Within DFT-PBEsol, Ba7Sb3N2 [I4/mmm] (at 4.5 GPa) is found to have a volume per atom of 30.8 Å^3/atom.

InCuBi2O2S2 [P-4m2] was studied in r2SCAN+D3(BJ), where its volume per atom equals 18.3 Å^3/atom.

Within DFT (r2SCAN), cotunnite hafnia (+1% uniaxial strain along [010]) is found to have a volume per atom of 9.8 Å^3/atom. As measured, unstrained HfO2 (P21/c) has a volume of 11.53 Å³/atom (diffraction).

Fe6In2N [P4/mmm] was studied in DFT (r2SCAN) (remark: doubtful), where its volume per atom equals 12.9 Å^3/atom.

CaTi2O4-type magnesium aluminum oxide (+1.2% biaxial strain in the (001) plane) was studied in DFT (r2SCAN), where its volume per atom equals 8.6 Å^3/atom. Measurements on unstrained MgAl2O4 (Fd-3m) find a volume of 9.45 Å³/atom (diffraction).

Sc4InAl2N7 [R-3m] (at 3 GPa) was studied in DFT-PBEsol, where its volume per atom equals 10.4 Å^3/atom.

SnPb4S3Se2 [I4/mmm] was studied in hybrid DFT (HSE06), where its volume per atom equals 27.4 Å^3/atom.

CaCo2Ga2 [I4/mmm] was studied in PET-OMat-S (machine-learned potential), where its volume per atom equals 16.9 Å^3/atom.

Within DFT-PBEsol, V2PtAuNi8 [P-4m2] is found to have a volume per atom of 11.6 Å^3/atom.

Within DFT (r2SCAN), PbHf5C3Ge3 [P3m1] is found to have a volume per atom of 20.2 Å^3/atom.

SnC [R3m] was studied in CHGNet 0.3.0 (machine-learned potential), where its volume per atom equals 16.5 Å^3/atom.

Within DFT-PBEsol, V4Mo3Ni [P4/mmm] is found to have a volume per atom of 13.5 Å^3/atom.

Within SevenNet-l3i5 (machine-learned potential), Au5Al [P4/mmm] (-0.8% biaxial strain in the (001) plane) is found to have a volume per atom of 17.7 Å^3/atom.

Within DFT (LDA), K2Ag [P6/mmm] is found to have a volume per atom of 32.5 Å^3/atom.

ordered Sn0.25Ge0.75O2 [C2/m] (-1% uniaxial strain along [100]) was studied in rigid-ion Morse (force field), where its volume per atom equals 10.0 Å^3/atom.

Ba2Au2Zn [C2/m] (+0.8% biaxial strain in the (001) plane) was studied in hybrid DFT (HSE06), where its volume per atom equals 31.4 Å^3/atom.

Within PET-MAD-S 1.6+D3(BJ) (machine-learned potential), paraelectric thiourea (CH4N2S) (-1.2% uniaxial strain along [001]) is found to have a volume per atom of 10.4 Å^3/atom. In experiments on unstrained CH4N2S (Pnma), the volume is 11.27 Å³/atom (diffraction).

Within DFT-PBEsol, Ni4AgPdSn8 [C2/m] (-1% biaxial strain in the (001) plane) is found to have a volume per atom of 18.9 Å^3/atom.

Within MACE-MPA-0 (machine-learned potential), SrIrRhO6 [P312] is found to have a volume per atom of 14.5 Å^3/atom.

Within vdW-DF2, Mg2GdAg [I4/mmm] is found to have a volume per atom of 23.6 Å^3/atom.

Within DFT-PBEsol, Mg3VRh4 [R-3m] is found to have a volume per atom of 14.2 Å^3/atom.

Within DFT (r2SCAN), Zn6NPBi2 [Fm-3m] is found to have a volume per atom of 18.2 Å^3/atom.

Within PET-OMAD-S (machine-learned potential), ZrTa3C4 [C2/m] is found to have a volume per atom of 11.3 Å^3/atom.

Within DFT (r2SCAN), Zn3CdGa2N2O4 [P1] (+0.75% uniaxial strain along [100]) is found to have a volume per atom of 12.4 Å^3/atom.

Within DFT-PBEsol, Pd4Ag5 [Immm] is found to have a volume per atom of 15.6 Å^3/atom.

Zr4Ti2BSb2 [Amm2] was studied in DFT-PBEsol, where its volume per atom equals 18.7 Å^3/atom.

WCu3 [Fm-3m] (-3.6% biaxial strain in the (001) plane) was studied in r2SCAN-L, where its volume per atom equals 12.8 Å^3/atom.

Within r2SCAN+D3(BJ), PdCu2Li2 [R-3m] is found to have a volume per atom of 11.9 Å^3/atom.

LiAlSiGeO6 [P2] was studied in DFT-PBEsol, where its volume per atom equals 14.0 Å^3/atom.

Within DFT (r2SCAN), CaZrN2 [R-3m] is found to have a volume per atom of 13.3 Å^3/atom.

Within r2SCAN+rVV10, TiTaCo3Cu [R3m] is found to have a volume per atom of 12.3 Å^3/atom.

Within hybrid DFT (HSE06), Y2Cu4Bi5 [I4/mmm] is found to have a volume per atom of 23.4 Å^3/atom.